DFT results

compound & symmetry & system & measured & theory & remark & volume per atom [Å³ per atom] \\
\hline
ordered CaSe0.5Te0.5 & P4/mmm & - & - & r²SCAN & - & 29.6 \\
chalcopyrite copper gallium diselenide & - & - & volume = 21.76 Å³/atom (293 K, diffraction) & HSEsol & - & 21.4 \\
C2H3AgClN & P21/m & - & - & rVV10 & - & 13.5 \\
Mg2ZrIn & C2/m & - & - & SevenNet-0 (machine-learned potential) & - & 21.8 \\
MgCdZn2Te3Se & Cm & - & - & r²SCAN & - & 29.7 \\
Mo6B3C & Amm2 & -0.5% (001) biaxial strain & - & SevenNet-0 (machine-learned potential) & - & 11.5 \\
Si3O4 & Pbam & - & - & PET-MAD-S 1.6 (machine-learned potential) & - & 10.0 \\
ordered Ga0.25Al0.75N & P-43m & -0.75% (001) biaxial strain & - & LAK & - & 10.7 \\
tetragonal BaO2 & I4/mmm & -3% uniaxial strain along [100] & unstrained BaO2 (I4/mmm): volume = 16.52 Å³/atom (diffraction) & GAM & - & 17.2 \\
Cs2SiClBr5 & I4mm & - & - & PBEsol & - & 32.5 \\
TiMn2Ga & Fm-3m & -2.4% biaxial strain in the (001) plane & - & MACE-MPA-0 (machine-learned potential) & - & 13.4 \\
Zr2Ag3 & P4/nmm & -2% (100) biaxial strain & - & HSE06 & - & 19.2 \\
Mg3SeS2 & Cmcm & - & - & PET-OMAD-S (machine-learned potential) & - & 18.4 \\
ScGaAl2N4 & Pmm2 & +1% (001) biaxial strain & - & r²SCAN & - & 11.7 \\
Rb2CdF2I2 & I4/mmm & - & - & B3LYP+SOC & doubtful: it relaxed to a cell whose proportions differ from the given one's by over 8% & 35.3 \\
GaAlB2N4 & R3m & +0.5% biaxial strain in the (0001) plane & - & PBEsol & - & 8.4 \\
Zr3HfTi2Ge2Si & Amm2 & - & - & PBEsol & - & 18.1 \\
CsRb4AgO2Te & P4/mmm & - & - & r²SCAN & - & 35.3 \\
InAl5N4As2 & R3 & +2.4% (0001) biaxial strain & - & vdW-DF3-opt2 & - & 16.5 \\
MgLaZnIn & F-43m & - & - & PBEsol & - & 23.7 \\
In2GaBP3Sb & Amm2 & - & - & r²SCAN & - & 22.3 \\
In4AlP2As3 & R3m & - & - & PET-OMat-S (machine-learned potential) & - & 27.1 \\
L10 MnPd & P4/mmm & +1% axial strain in the [001] direction & unstrained MnPd (P4/mmm): volume = 14.84 Å³/atom (diffraction) & rSCAN & - & 14.9 \\
hcp magnesium & - & - & volume = 23.79 Å³/atom (diffraction) & PBEsol & - & 22.5 \\
MgHgSn2P4 & I-4 & -1.6% uniaxial strain along [001] & - & r²SCAN & - & 25.1 \\
delafossite YCuO2 & R-3m & +1% (11-20) biaxial strain & - & PBEsol & - & 15.2 \\
Sc2In2YN5 & C2/m & - & - & PBEsol & - & 12.3 \\
HfRuRhIn & F-43m & - & - & SevenNet-0 (machine-learned potential) & - & 16.9 \\
W3Rh5 & Amm2 & at 3 GPa & - & PET-OMat-S (machine-learned potential) & - & 14.5 \\
Y2CoPtB & P4/mmm & +3% (110) biaxial strain & - & MS-PBEl & - & 19.1 \\
ordered Mg0.5Zn1.5Ni & P6/mmm & - & - & HISS & - & 14.3 \\
α-titanium & P63/mmc & - & volume = 17.66 Å³/atom (diffraction) & vdW-DF-cx & - & 16.9 \\